First-principles data

We ran DFT-r2SCAN on MgRu (#123) (remark: the magnetic order is undecided) and found that its net magnetization is 0.00 μB per atom. We ran DFT-r2SCAN on Ca4Rh5Si3 (#12) and found that its mass density is 6.13 g cm⁻³, its E_hull (compound itself excluded from the hull) is 131 meV per atom, its cohesion energy is 4.84 eV per atom and its Fermi-level density of states is 0.45 per eV per atom. We ran r2SCAN+rVV10 on double perovskite La2CoFeO6 (#148) and found that its mass density is 7.14 g cm⁻³, its E_hull (compound itself excluded from the hull) is -11 meV per atom and its cohesion energy is 6.31 eV per atom. We ran DFT-PBE on ZnWO4 (#186) and found that its V/N is 26.5 Å³/atom. In experiments on ZnWO4 (P2/c), the volume is 11.03 Å³/atom (diffraction). We ran DFT-PBE on beta-DyH2 and found that its compression modulus is 84 GPa. We ran r2SCAN+U, with Eu²⁺ and U = 5 eV on Eu2HfO4 (#64) and found that its lowest-lying empty 4f level position calculated with r2SCAN + Hubbard U is 12.8 eV and its r2SCAN+U energy of the highest occupied 4f state is 2.2 eV. When AgIn5Po8 (#111) is calculated with DFT-HSE06, the calculated E_g^dir is 0.36 eV. We ran DFT-r2SCAN on LaZnAl3 (#107) and found that its V/N is 20.3 Å³/atom.